Calculated properties

[optB86b-vdW] NbRh in P21/m: near-Fermi-level density of states (DOS, window half-width ≈ 0.2 eV) = 0.835 states/eV per atom, mean carrier speed at the Fermi energy = 4.205 10⁵ m/s
[r2SCAN meta-GGA] CdMg3S2Te2 in Pm, under biaxial strain of -1.5% in the (001) plane: unit cell dimension a = 7.354 Å, b-axis lattice constant = 4.250 Å, unit-cell edge length c = 7.554 Å, density = 3.753 g/cc, average nearest-neighbour interatomic distance = 2.536 Å, shortest Te–neighbor distance in the first coordination shell = 2.710 Å
[DFT (PBEsol)] AgCl5Li4 in R3m, -2% [1-100] uniaxial strain: volume = 21.0 Å³/atom
[r2SCAN meta-GGA] GaH5Rb2 in I4mm, lattice parameters set to Rb2AuH5 values (remark: without LO-TO splitting): highest phonon wavenumber at q = 0 (without LO–TO splitting) = 1693 cm⁻¹
[r2SCAN+SOC] LaMoO6Ra2 in Fm-3m: near-Fermi-level density of states (DOS, window half-width ≈ 0.2 eV) = 0.422 states/eV per atom
[PET-MAD-S 1.6 (machine-learned potential)] β-Lu2O7Si2: volume = 12.5 Å³/atom [measured: volume = 12.51 Å³/atom (293 K, diffraction)]
[rev-vdW-DF2] AgHg2InSe4 in I-42m, under biaxial strain of -3% in the (001) plane (remark: without LO-TO splitting): highest phonon wavenumber at q = 0 (without LO–TO splitting) = 198 cm⁻¹
[HSE06 hybrid DFT] Hg2Mg2Se3Te in P-4m2, under biaxial strain of -1.6% in the (100) plane: volume = 28.7 Å³/atom
[r2SCAN meta-GGA] Mo3Pd2V3 in R32: lowest q = 0 optical phonon frequency ν_opt (minus sign if imaginary) = 102.8 cm⁻¹
[r2SCAN meta-GGA] Cd2MgSTe2 in Cm: Debye temperature from elastic constants = 190.0 K
[DFT (PBEsol)] SiZn2Zr in P4/mmm: Debye temperature from elastic constants = 439.4 K
[MEAM (force field)] Pt in Fm-3m, +2.25% biaxial strain in the (111) plane: volume = 15.3 Å³/atom [measured: unstrained Pt (Fm-3m): volume = 15.09 Å³/atom (diffraction)]
[vdW-DF2] CuGe2P3 in Cm: near-Fermi-level density of states (DOS, window half-width ≈ 0.4 eV) = 0.137 states/eV per atom
[DFT (PBEsol)] FeLuO3 in R-3c: magnetic moment per atom = 0.47 μ_B/atom [measured: FeLuO3 (orthoferrite, Pnma): saturation moment per atom = 0.0108 μB (in a saturating field, weak ferromagnetic moment of canted antiferromagnet)]
[HSE06 hybrid DFT] AgCuZn2 in I-4m2 (remark: doubtful: it includes the strain energy of another functional's geometry): formation energy from the elements = -0.05 eV/atom
[rVV10+SOC] LaHI2 in P63/mmc: me* = 1.51 m0
[r2SCAN meta-GGA] GeSi3Sn2 in I-4m2, under biaxial strain of +3% in the (001) plane: lowest q = 0 optical phonon frequency ν_opt (minus sign if imaginary) = 71.62 cm⁻¹, mean phonon thermal conductivity κph at a temperature of 300 K = 47.38 W m-1 K-1, κ_lat ⊥ c at 300 K = 53.34 W m-1 K-1, isotropic average of the lattice thermal conductivity tensor at 300 K in the absence of isotopic disorder = 63.13 W m-1 K-1
[DFT-LDA] GaHf2Mn3 in R-3m: calculated energy band gap = 0.00 eV
[rev-vdW-DF2] PtTa2Zr2 in I4/mmm: near-Fermi-level density of states (DOS, window half-width ≈ 0.2 eV) = 0.950 states/eV per atom
[HSE06 hybrid DFT] Ge6MoSi2Ti2W in C2: vL (polycrystal) = 6.158 km/s, transverse wave speed cT in a polycrystalline solid = 3.700 km/s, Debye temperature from elastic constants = 494.9 K
[r2SCAN meta-GGA] ZnMoO4 in P2/c, -1.5% biaxial strain in the (100) plane (remark: without LO-TO splitting): highest phonon wavenumber at q = 0 (without LO–TO splitting) = 883 cm⁻¹ [measured: unstrained ZnMoO4 (P2/c): highest zone-centre phonon = 878 cm⁻¹ (powder, FT-Raman)]
[DFT (PBEsol)] AlAsIn3N2P in Pm: near-Fermi-level density of states (DOS, window half-width ≈ 0.4 eV) = 0.131 states/eV per atom, maximum zone-centre vibrational frequency of the computational cell = 492.6 cm⁻¹, formation energy referenced to the Pmm2 phases of In4N2PAs and Al4N2PAs = 18.89 meV/atom
[HSE06 hybrid DFT] Rb2PbCl6 in Fm-3m: calculated Eg^dir = 2.395 eV
[r2SCAN meta-GGA] N3Ti2Zr2 in C2/m: near-Fermi-level density of states (DOS, window half-width ≈ 0.2 eV) = 0.366 states/eV per atom
[r2SCAN meta-GGA] Ca2NiN2 in C2/m: calculated energy band gap = 0.00 eV
[r2SCAN meta-GGA] CHf2Zr2 in P-3m1: lowest q = 0 optical phonon frequency ν_opt (minus sign if imaginary) = 56.88 cm⁻¹
[DFT (PBEsol)] rhombohedral GeTe, under +3.6% shear between [11-20] and [1-100]: strain energy = 4.532 meV/atom, shear stress = 1.533 GPa
[DFT (PBEsol)] Cu3MoTi4 in P4/mmm: density = 6.897 g/cc, average nearest-neighbour interatomic distance = 2.648 Å, unit cell dimension a = 3.113 Å, unit-cell edge length c = 11.88 Å, mean distance d_avg of the 8 nearest atoms from the Cu site = 2.657 Å
[SevenNet-l3i5 (machine-learned potential)] Ag3Hf2TiZr6 in Cmmm, under biaxial strain of -1.5% in the (001) plane: lowest q = 0 optical phonon frequency ν_opt (minus sign if imaginary) = 73.38 cm⁻¹
[DFT (PBEsol)] TiSiTa2C4 in P2/m: Debye temperature from elastic constants = 643.9 K
[AM05] Si2TaW2Zr in Fmm2: calculated energy band gap = 0.00 eV
[DFT-LDA] Br3I3InNa2Sb in P1: volume = 32.6 Å³/atom